Calculated properties

Sb6S3Se2Te4 (Cm), at 4.5 GPa / rVV10 / a 21.29 Å / b 4.092 Å / cell length c 9.773 Å / D_calc 6.036 g/cm³ / average distance from each atom to its closest neighbor 2.825 Å / d_min(Te–first shell) 2.950 Å
rhombohedral Pt2Au3 (R-3m, no. 166), (0001) in-plane biaxial strain of +2% / r2SCAN / a 2.897 Å / cell length c 34.61 Å / D_calc 19.42 g/cm³ / average distance from each atom to its closest neighbor 2.839 Å / d_min(Au–first shell) 2.837 Å / distance from gold to the furthest atom in its first coordination sphere 2.897 Å
AgIn3As2Te2 (P-4m2) / r2SCAN / a 4.414 Å / cell length c 12.80 Å / D_calc 5.706 g/cm³ / average distance from each atom to its closest neighbor 2.705 Å
Ti4PtLi (P4/mmm), -0.8% biaxial strain in the (110) plane / r2SCAN / a 3.053 Å / cell length c 10.67 Å / D_calc 6.572 g/cm³ / average distance from each atom to its closest neighbor 2.754 Å / d_min(Ti–first shell) 2.703 Å / distance from titanium to the furthest atom in its first coordination sphere 3.379 Å
Ca3WO6 (C2/m), +3% uniaxial strain along [100] / r2SCAN / a 10.01 Å / b 5.700 Å / cell length c 5.684 Å / D_calc 4.994 g/cm³ / average distance from each atom to its closest neighbor 2.038 Å / d_min(O–first shell) 1.928 Å
tetragonal Ta4Nb3V (P4/mmm, no. 123) / r2SCAN / a 3.267 Å / cell length c 13.09 Å / D_calc 12.52 g/cm³ / average distance from each atom to its closest neighbor 2.819 Å
CdSn2Se2Te (P3m1), +1.5% biaxial strain in the (0001) plane / r2SCAN / a 4.352 Å / cell length c 10.20 Å / D_calc 6.305 g/cm³ / average distance from each atom to its closest neighbor 2.982 Å / d_min(Sn–first shell) 2.996 Å / distance from tin to the furthest atom in its first coordination sphere 3.137 Å
hexagonal V4InGaC2 (P-6m2, no. 187) / r2SCAN / a 2.965 Å / cell length c 13.15 Å / D_calc 6.840 g/cm³ / average distance from each atom to its closest neighbor 2.213 Å
rhombohedral SrPb3S4 (R-3m, no. 166) / r2SCAN / a 4.241 Å / cell length c 41.57 Å / D_calc 6.443 g/cm³ / average distance from each atom to its closest neighbor 2.994 Å
hexagonal diamond elemental silicon, uniaxial strain ε = -0.5% along [0001] / r2SCAN / a 3.832 Å / cell length c 6.304 Å / D_calc 2.327 g/cm³ / average distance from each atom to its closest neighbor 2.350 Å / d_min(Si–first shell) 2.350 Å / distance from silicon to the furthest atom in its first coordination sphere 2.361 Å; vs experiment: unstrained Si (phase not stated): density = 2.33 g/cm³ (77 K); unstrained Si (δ-Si, α-La type, P63/mmc): a = 3.8, c = 6.28 Å (decompressed from β-Si)
trigonal Hf3S3SeTe2 (P31m, no. 157) / r2SCAN+D3(BJ) / a 6.516 Å / cell length c 6.328 Å / D_calc 6.893 g/cm³ / average distance from each atom to its closest neighbor 2.630 Å / d_min(Te–first shell) 2.880 Å / distance from tellurium to the furthest atom in its first coordination sphere 2.880 Å
Ca2Mg2Au4AlGa (C222), -1.5% biaxial strain in the (010) plane / r2SCAN / a 5.834 Å / b 12.25 Å / cell length c 5.832 Å / D_calc 8.075 g/cm³ / average distance from each atom to its closest neighbor 2.750 Å / d_min(Al–first shell) 2.618 Å
In3NSb2 (I-4m2) / r2SCAN / a 4.267 Å / cell length c 18.00 Å / D_calc 6.102 g/cm³ / average distance from each atom to its closest neighbor 2.549 Å
hexagonal CaZnSn (P6_3mc, no. 186) / r2SCAN / a 4.645 Å / cell length c 7.577 Å / D_calc 5.259 g/cm³ / average distance from each atom to its closest neighbor 2.859 Å / d_min(Sn–first shell) 2.770 Å / distance from tin to the furthest atom in its first coordination sphere 3.419 Å; vs experiment: a = 4.621, c = 7.643 Å
CsKAg2Te2 (P-3m1) / HSE06 / a 4.828 Å / cell length c 10.50 Å / D_calc 5.035 g/cm³ / average distance from each atom to its closest neighbor 3.132 Å
trigonal SrAg2S2 (P-3m1, no. 164) / r2SCAN / a 4.283 Å / cell length c 7.020 Å / D_calc 5.471 g/cm³ / average distance from each atom to its closest neighbor 2.724 Å
orthorhombic Y2SSe2 (Immm, no. 71), (100) in-plane biaxial strain of +3% / r2SCAN / a 3.950 Å / b 5.841 Å / cell length c 12.71 Å / D_calc 4.165 g/cm³ / average distance from each atom to its closest neighbor 2.809 Å / d_min(Y–first shell) 2.793 Å
trigonal InAlMo2O8 (P-3m1, no. 164) / r2SCAN / a 5.574 Å / cell length c 7.211 Å / D_calc 3.952 g/cm³ / average distance from each atom to its closest neighbor 1.864 Å
SnGe6Si (I-4) / r2SCAN / a 5.754 Å / cell length c 11.50 Å / D_calc 5.082 g/cm³ / average distance from each atom to its closest neighbor 2.460 Å / d_min(Ge–first shell) 2.426 Å / distance from germanium to the furthest atom in its first coordination sphere 2.611 Å
tetragonal Zr2Ir (I4/mcm, no. 140) / r2SCAN / a 6.504 Å / cell length c 5.779 Å / D_calc 10.18 g/cm³ / average distance from each atom to its closest neighbor 2.805 Å; vs experiment: a = 6.512, c = 5.673 Å
Cd2Hg3Zn3S8 (P3m1) / r2SCAN / a 4.016 Å / cell length c 26.73 Å / D_calc 5.691 g/cm³ / average distance from each atom to its closest neighbor 2.429 Å
3R-TaSe2 (R3m) / r2SCAN+D3(BJ) / a 3.447 Å / cell length c 19.30 Å / D_calc 8.499 g/cm³ / average distance from each atom to its closest neighbor 2.591 Å / average bond length from Ta to its 6 closest atoms 2.592 Å; vs experiment: a = 3.437 Å (3R), density = 8.6 g/cm³ (3R)
tetragonal La3O4At (P4/mmm, no. 123) / r2SCAN / a 4.162 Å / cell length c 9.942 Å / D_calc 6.659 g/cm³ / average distance from each atom to its closest neighbor 2.533 Å
monoclinic Sc4PAsSb2 (P2/m, no. 10) / r2SCAN / a 6.841 Å / b 3.954 Å / cell length c 6.998 Å / D_calc 4.912 g/cm³ / average distance from each atom to its closest neighbor 2.764 Å / β angle of the conventional unit cell 109.0 degrees
In3Al3P2Sb4 (P3m1), at 3 GPa / r2SCAN / a 4.263 Å / cell length c 21.12 Å / D_calc 4.868 g/cm³ / average distance from each atom to its closest neighbor 2.551 Å / d_min(Al–first shell) 2.353 Å / distance from aluminum to the furthest atom in its first coordination sphere 2.639 Å
cubic InSnCu4 (F-43m, no. 216) / r2SCAN / a 7.116 Å / ⟨d⟩ from the Sn site to its 16 NNs 2.983 Å
monoclinic HgZnCdSe3 (Cc, no. 9), uniaxial strain ε = +1% along [010] / HSE06 / a 7.307 Å / b 12.89 Å / cell length c 7.298 Å / D_calc 6.282 g/cm³ / average distance from each atom to its closest neighbor 2.539 Å / d_min(Zn–first shell) 2.475 Å
monoclinic SrGa4O7 (C2/c, no. 15), uniaxial strain ε = +1.6% along [001] / HSE06 / a 13.47 Å / b 9.201 Å / cell length c 5.810 Å / D_calc 4.595 g/cm³ / average distance from each atom to its closest neighbor 1.882 Å / d_min(O–first shell) 1.800 Å; vs experiment: SrGa4O7 (C2/c): a = 13.462, b = 9.22, c = 5.708 Å (powder XRD, on the paper's own axes)
monoclinic tritin tetraoxide (P2_1/c, no. 14), uniaxial strain ε = +2% along [001] / r2SCAN+rVV10 / a 8.110 Å / b 4.782 Å / cell length c 5.863 Å / D_calc 6.153 g/cm³ / average distance from each atom to its closest neighbor 2.071 Å / d_min(O–first shell) 2.070 Å
RbLiCl2 (Cmcm) / r2SCAN / a 4.125 Å / b 14.45 Å / cell length c 7.187 Å / D_calc 2.532 g/cm³ / average distance from each atom to its closest neighbor 2.601 Å
rhombohedral Sr4Te3 (R-3m, no. 166), under 2 GPa / r2SCAN / a 4.569 Å / cell length c 45.13 Å / D_calc 4.476 g/cm³ / average distance from each atom to its closest neighbor 3.271 Å / d_min(Te–first shell) 3.267 Å / distance from tellurium to the furthest atom in its first coordination sphere 3.284 Å
rhombohedral K5AuP2 (R-3m, no. 166) / HSE06 / a 5.634 Å / cell length c 26.61 Å / D_calc 3.094 g/cm³ / average distance from each atom to its closest neighbor 3.013 Å